crystal & space group & functional & atomic volume [A^3/atom] & experiment \\
\hline
Sr2PdGa & R3m & r²SCAN+rVV10 & 33.3 & - \\
CuLuS$_2$ & P6$_3$/mmc, No. 194 & r2SCAN & 23.9 & CuLuS2 (Pnma): volume = 20.06 Å³/atom (diffraction) \\
MoMgN$_2$ & P6$_3$/mmc, No. 194 & rev-vdW-DF2 & 9.7 & volume = 9.68 Å³/atom (298 K, diffraction) \\
V3Sn & Cmcm & PBEsol & 15.0 & V3Sn (Pm-3n): volume = 15.44 Å³/atom (diffraction) \\
Rb2CoCl5 & P4/mmm & r²SCAN+U & 29.7 & - \\
BiSr$_4$AsO & I4mm, No. 107 & r²SCAN+rVV10 & 29.5 & - \\
monoclinic MoY$_2$O$_6$ & - & r²SCAN+U+rVV10 & 12.6 & volume = 12.70 Å³/atom (diffraction) \\
InAuMg$_2$S$_4$ & Cm, No. 8 & HSE06 & 23.6 & - \\
Li$_2$Na$_2$B$_2$O$_5$ & Cmcm, No. 63 & r2SCAN & 9.9 & volume = 10.07 Å³/atom (296 K, diffraction) \\
GeAs2 & Pbam & r²SCAN+rVV10 & 24.0 & - \\
YCrO4 & I41/amd & r²SCAN+U & 13.2 & volume = 13.17 Å³/atom (diffraction) \\
grossite (Al$_4$CaO$_7$) & - & HSE06 & 12.4 & volume = 12.42 Å³/atom (295 K, diffraction) \\
Mg5Se4S & Cmc21 & HSE06 & 25.6 & - \\
ZnLa$_4$Te$_3$ & Cmmm, No. 65 & rev-vdW-DF2 & 32.7 & - \\
VNb$_2$C$_2$ & C2/c, No. 15 & r2SCAN & 12.3 & - \\
Co2GeAs & P21/c & r2SCAN & 12.9 & - \\
BeSnSb2 & I-42d & HSE06+D3 & 26.5 & - \\
MgHgGe2P4 & I-4 & r2SCAN & 22.2 & - \\
Ni$_4$Sc$_3$Ge$_2$Si$_2$ & Immm, No. 71 & r2SCAN & 14.6 & - \\
VRaS$_3$ & Cmc2$_1$, No. 36 & r2SCAN & 24.3 & - \\
Nb2MnB2 & P4/mbm & r2SCAN & 11.5 & - \\
Cu2MgSnSe4 & I-4 & HSE06 & 24.3 & - \\
Pd$_4$Co$_3$ & R$\bar{3}$m, No. 166 & PBEsol & 13.0 & - \\
CoMgF$_6$ & R$\bar{3}$, No. 148 & HSE06 & 13.2 & - \\